First-principles data

Q: What does PBE0 give for tetragonal ordered AlP₀.₅As₀.₅ in P4̄m2?
A: The computed energy gap is 2.76 eV.

Q: What does vdW-DF2 give for rhombohedral SrZr₃O₆ in R32 (at 5 GPa) (remark: doubtful: the gap is so narrow that the bands may be crossed or inverted)?
A: The computed energy gap is 0.09 eV.

Task: estimate the PBE result for tetragonal ScZr₃Al₁₂ in P4mm.
Answer: computed energy gap 0.00 eV

Q: What does MS2 give for hexagonal ordered Ta₀.₂Nb₀.₈N in P6̄m2?
A: The computed energy gap is 0.00 eV.

Task: estimate the r2SCANh result for orthorhombic CaSrTi₂O₆ in Pmm2 (+1.5% uniaxial strain along [100]).
Answer: computed energy gap 3.27 eV

Q: What does revPBE give for monoclinic ordered Hf₀.₅Zr₀.₅O₂ in Pc (at 1.5 GPa)?
A: The computed energy gap is 3.83 eV.

Q: What does HSE06 give for rock-salt CsBr in Fm3̄m (-4.5% biaxial strain in the (001) plane, other dimensions held)?
A: The computed energy gap is 5.60 eV.
Experiment gives unstrained CsBr (Pm-3m) a band gap of 7.3 eV.

Q: What does PBEsol give for orthorhombic MgZn₂O₃ in Imm2?
A: The computed energy gap is 1.54 eV.
Experiment gives MgZn2O3 (alloy, P63mc) a band gap of 3.99 eV (film, optical transmission).

Task: estimate the r2SCAN result for orthorhombic SnO in Pmn2₁.
Answer: computed energy gap 1.71 eV
When SnO (P4/nmm) is measured, the band gap is 0.7 eV (indirect, approximate).

Task: estimate the PBE result for monoclinic CuCo₂GaO₄ in C2/m (+2.4% biaxial strain in the (100) plane).
Answer: computed energy gap 0.00 eV

Task: estimate the PBEsol result for orthorhombic HfCoCuAl in Pmm2 (on the lattice of TiCoCuAl).
Answer: computed energy gap 0.00 eV

Q: What does LDA give for rhombohedral ordered Sn₀.₂₅Ge₀.₇₅ in R3m (-0.5% uniaxial strain along [11-20])?
A: The computed energy gap is 0.00 eV.

Task: estimate the HSE06 result for a sheet of GeScSbTe₄.
Answer: computed energy gap 1.06 eV

Task: estimate the HSE06+D3(BJ) result for monoclinic AlIn₃PAs₃ in Pm (at 4.5 GPa).
Answer: computed energy gap 1.41 eV

Q: What does PW91 give for trigonal ordered ZnS₀.₇₅Te₀.₂₅ in P3m1?
A: The computed energy gap is 0.31 eV.

Q: What does HSE06 give for rhombohedral ScInGa₂O₆ in R3 (R3 order with 25% unlike pairs)?
A: The computed energy gap is 4.52 eV.